{"compound": "cubic BAs", "space_group": "F-43m", "system": "+3% uniaxial strain along [111]", "expt.": "unstrained BAs (F-43m): volume 13.63 Å³/atom (diffraction)", "method": "DFT (PBEsol)", "cell volume per atom [Å³/atom]": 13.9}